Computed values

LiTiRhPb (No. 216)
functional: LAK
cell volume per atom: 17 Å³/atom

Ti3In2 (No. 166)
functional: DFT (PBEsol)
cell volume per atom: 18 Å³/atom

SrZnO2 (No. 63)
functional: optB88-vdW
cell volume per atom: 14 Å³/atom
experimental value: SrZnO2 (Pnma): volume = 13.90 Å³/atom (diffraction)

Cd2Hg3SeTe4 (No. 5)
functional: PET-MAD-S 1.6 (machine-learned potential)
cell volume per atom: 34 Å³/atom